Formula & Symmetry & System & Functional & Remark & Result & measured \\
\hline
wurtzite ZnS & - & (0001) in-plane biaxial strain of -1% & Stillinger-Weber (force field) & - & volume 20 Å³ per atom & unstrained ZnS (P63mc): volume 19.81 Å³/atom (diffraction) \\
Ba2TiSnO6 & Amm2 & +1.6% uniaxial strain along [100] & DFT (PBEsol) & - & electron effective mass 0.37 electron masses & - \\
K4CdAs2 & R-3m & - & DFT (PBE) & - & computed smallest direct gap 0.701 eV & - \\
Ga4P2AsSb & Pm & on the lattice of In4P2AsSb & DFT (PBE) & doubtful & shear modulus (Hill average) 25.18 GPa; Young's modulus (Hill average) 50.06 GPa; Poisson's ratio (Hill average) -0.006; longitudinal speed of sound in a polycrystal 3.648 km/s; transverse speed of sound in a polycrystal 2.587 km/s; elastic Debye temperature 269.7 K & - \\
ordered Ge0.2Si0.8C & P3m1, No. 156 & - & DFT (PBE) & - & electron effective mass 0.37 electron masses & - \\
Sr2LaRuO6 & R-3 & - & MACE-MPA-0 (machine-learned potential) & not the ground state & bulk modulus 115 GPa & - \\
orthorhombic ZnGeN2 & Pna21 & - & PBE0@PBE & - & computed smallest direct gap 3.618 eV & band gap 3.42 eV (powder) \\
Zr6NiTe2 & P-62m, No. 189 & (0001) in-plane biaxial strain of +2.4% & DFT (PBEsol) & - & volume 21 Å³ per atom & - \\
S & P3221 & - & DFT (PBE) & doubtful & lattice constant a 5.031 Å & - \\
HfTaFe4 & P63mc, No. 186 & (0001) in-plane biaxial strain of +0.75% & DFT (PBE) & - & strain normal to the (0001) plane -0.424 % & - \\
Pt2CoRuSi4 & Pm & - & DFT (PBE) & - & density of states within about 0.2 eV of the Fermi level 0.255 states/eV per atom & - \\
Cr3S4 & - & free-standing 2D crystal & RPBE & - & density of states within about 0.2 eV of the Fermi level 0.580 states/eV per atom; spin polarisation near the Fermi level 62.91 %; largest spin moment on one atom 3.217 μB & - \\
Ca2AsH & P4/mmm, No. 123 & - & PET-OMAD-S (machine-learned potential) & - & volume 21 Å³ per atom & - \\
ordered In0.5Ga0.5As & P3m1, No. 156 & (0001) in-plane biaxial strain of -0.8% & GFN1-xTB (tight binding) & without LO-TO splitting & highest zone-center phonon 256 cm⁻¹ & - \\
RuCoNiSi6 & P3m1 & at 4.5 GPa & DFT (PBEsol) & - & volume 13 Å³ per atom & - \\
ordered Hf0.5Ti0.5Mo & P2/m, No. 10 & - & DFT (PBEsol) & - & volume 17 Å³ per atom & - \\
ordered W0.5Mo0.5GeSi & Cm, No. 8 & (001) in-plane biaxial strain of -1% & PET-OMat-S (machine-learned potential) & - & volume 14 Å³ per atom & - \\
NbSSe & - & sheet, -1% biaxial strain in its plane & DFT (PBEsol) & - & density of states within about 0.2 eV of the Fermi level 0.875 states/eV per atom; energy relative to the unstrained cell 3.245 meV/atom; mean in-plane stress, positive in tension -1.447 N/m & - \\
Fe2CoPt2 & I4mm, No. 107 & - & WC & doubtful: it includes the strain energy of another functional's geometry & formation energy -0.1 eV per atom & - \\
L10 FePt & - & external pressure of 10 GPa & DFT (LDA) & - & density of states within about 0.2 eV of the Fermi level 0.725 states/eV per atom; mean Fermi velocity 4.604 10⁵ m/s; spin polarisation near the Fermi level -22.08 %; largest spin moment on one atom 2.764 μB & FePt (P4/mmm): ordered moment 2.8 μB (for Fe, by neutron diffraction, on a bulk sample) \\
ordered InAs0.5P0.5 & P3m1, No. 156 & (0001) in-plane biaxial strain of +1% & GFN1-xTB (tight binding) & - & volume 28 Å³ per atom & - \\
RbAgF3 & Pm-3m, No. 221 & -0.5% uniaxial deformation along [111] & WC & - & computed band gap 0.0 eV & - \\
ordered AlP0.75As0.25 & Pmm2, No. 25 & - & vdW-DF-cx & - & electron effective mass 0.30 electron masses & - \\
AlCu & P-6m2, No. 187 & [1-100] axis strained by +2%, remaining dimensions unchanged & DFT (PBEsol) & - & mean distance to the nearest neighbour 2.581 Å; shortest distance from Al to its first shell of neighbours 2.581 Å; longest distance from Al to its first shell of neighbours 2.800 Å & - \\
ordered Sn0.25Si0.25Ge0.5 & Pmm2, No. 25 & - & PET-OMAD-S (machine-learned potential) & - & formation energy 0.1 eV per atom & - \\
LiBa2LaTi4O12 & I4/mmm, No. 139 & - & DFT (LDA) & without LO-TO splitting & highest zone-center phonon 844 cm⁻¹ & - \\
ZrGe & Fm-3m, No. 225 & - & SevenNet-0 (machine-learned potential) & - & volume 21 Å³ per atom & - \\
wurtzite MgO & P63mc & at 4.5 GPa & PW91 & - & electron effective mass 0.36 electron masses & - \\
ordered Ba0.5Sr0.5TiO3 & Fm-3m, No. 225 & - & PBE+U & - & computed band gap 2.1 eV & Ba0.5Sr0.5TiO3 (alloy, Pm-3m): optical gap 3.96 eV (film) \\
Sr4CoTaO8 & Cmmm, No. 65 & - & DFT (r2SCAN) & - & largest spin moment on one atom 0.000 μB & - \\
ZrN & P63/mmc & -1% uniaxial strain along [0001] & SevenNet-l3i5 (machine-learned potential) & - & lowest optical phonon at the zone centre (negative if imaginary) 173.2 cm⁻¹ & - \\
AgCuPdSn & R3m, No. 160 & external pressure of 6 GPa & PET-OMAD-S (machine-learned potential) & - & volume 15 Å³ per atom & - \\